{"compound": "HfZr₃C₂N₂", "space_group": "Pmmm", "method": "PET-MAD-S 1.6 (machine-learned potential)", "remark": "without LO-TO splitting", "top optical phonon [cm-1]": 594}
{"compound": "Ti₂GeSi₂", "space_group": "Immm", "method": "GGA-PBEsol", "bulk modulus [GPa]": 134}
{"compound": "CaMg₃Se₄", "space_group": "Cm", "system": "at 3 GPa", "method": "GW (G0W0 from r2SCAN)", "computed band gap [eV]": 3.5}
{"compound": "HfGe₃S₂Se₆", "space_group": "Pm", "method": "rVV10", "energy of formation [eV/atom]": -0.4}
{"compound": "NaLi₅Cl₃Br₃", "space_group": "P1", "method": "r²SCAN", "volume [Å³/atom]": 24}
{"compound": "TiMoSi3C5", "space_group": "P3m1", "method": "r²SCAN", "volume [Å³/atom]": 11}
{"compound": "Ta2MoAlN2", "space_group": "P4/nmm", "method": "OFR2", "density of states within about 0.4 eV of the Fermi level [states/eV per atom]": 0.306}
{"compound": "YCd₂SbO₆", "space_group": "R3", "system": "on the lattice of YCd2BiO6", "method": "HSE", "mean distance to the nearest neighbour [Å]": 2.088, "mean distance from the Sb site to its 6 nearest neighbours [Å]": 2.016}
{"compound": "Zr2CuAs4", "space_group": "P-4m2", "system": "+1.5% biaxial strain in the (001) plane", "method": "MACE-MPA-0 (machine-learned potential)", "energy relative to the unstrained cell [meV/atom]": 4.109, "mean in-plane stress, positive in tension [GPa]": 2.270}
{"compound": "Mg2CoAg", "space_group": "P4/mmm", "method": "PET-OMAD-S (machine-learned potential)", "volume [Å³/atom]": 15}
{"compound": "Zn₂SnGe₂O₈", "space_group": "C2/m", "method": "MACE-MPA-0+D3(BJ) (machine-learned potential)", "shear modulus (Hill average) [GPa]": 36.88, "Young's modulus (Hill average) [GPa]": 101.5, "highest zone-centre vibration of the computed cell [cm⁻¹]": 675.8, "Poisson's ratio (Hill average)": 0.376, "longitudinal speed of sound in a polycrystal [km/s]": 5.602, "transverse speed of sound in a polycrystal [km/s]": 2.498}
{"compound": "LaInCu₂O₄", "space_group": "P3̄m1", "method": "GGA-PBEsol", "energy of formation [eV/atom]": -1.7}
{"compound": "orthorhombic MgSiN2", "space_group": "Pna21", "system": "+2.25% biaxial strain in the (100) plane, other dimensions held", "method": "LDA", "computed smallest direct gap [eV]": 4.322, "lab value": "MgSiN2 (Pna21): smallest direct gap = 6.35 eV (film, optical transmittance)"}
{"compound": "Y₃Zn", "space_group": "P4/mmm", "method": "GGA-PBEsol", "density of states within about 0.2 eV of the Fermi level [states/eV per atom]": 1.219, "mean Fermi velocity [10⁵ m/s]": 2.511, "shear modulus (Hill average) [GPa]": 30.47, "Young's modulus (Hill average) [GPa]": 75.72, "elastic constant C11 [GPa]": 88.32, "elastic constant C12 [GPa]": 26.75}
{"compound": "Al2CS", "space_group": "P-4m2", "method": "GGA-PBEsol", "bulk modulus [GPa]": 118}
{"compound": "MgPb2S3", "space_group": "P3m1", "method": "AM05", "volume [Å³/atom]": 30}
{"compound": "Ca₆S₅Se", "space_group": "C2/m", "method": "GGA-PBEsol", "volume [Å³/atom]": 23}
{"compound": "Si₇Ge₉", "space_group": "P3m1", "system": "+1.6% uniaxial strain along [0001]", "method": "r²SCAN", "mean transverse strain [%]": -0.177}
{"compound": "KRbCrH₅", "space_group": "Pmmm", "method": "GGA-PBEsol", "remark": "not the ground state", "longitudinal speed of sound in a polycrystal [km/s]": 4.231, "transverse speed of sound in a polycrystal [km/s]": 2.535, "elastic Debye temperature [K]": 328.0}
{"compound": "NiPt2Au9", "space_group": "C2/m", "method": "EAM (force field)", "bulk modulus [GPa]": 175}
{"compound": "Mo₂Co₃Ni", "space_group": "P6̄m2", "method": "GGA-PBEsol", "remark": "doubtful", "energy of formation [eV/atom]": 0.2}
{"compound": "InGaPSb", "space_group": "R3m", "system": "+1.2% uniaxial strain along [0001]", "method": "WC", "volume [Å³/atom]": 28}
{"compound": "InGa₂SbAs₄", "space_group": "Pmm2", "method": "r²SCAN", "density of states within about 0.2 eV of the Fermi level [states/eV per atom]": 0.224}
{"compound": "rocksalt CdO", "method": "r²SCAN", "lattice constant a [Å]": 4.706, "density [g/cm³]": 8.184, "mean distance to the nearest neighbour [Å]": 2.353, "shortest distance from O to its first shell of neighbours [Å]": 2.353, "longest distance from O to its first shell of neighbours [Å]": 2.353, "lab value": "a = 4.71 Å (NaCl type), density = 8.15 g/cm³ (rock-salt)"}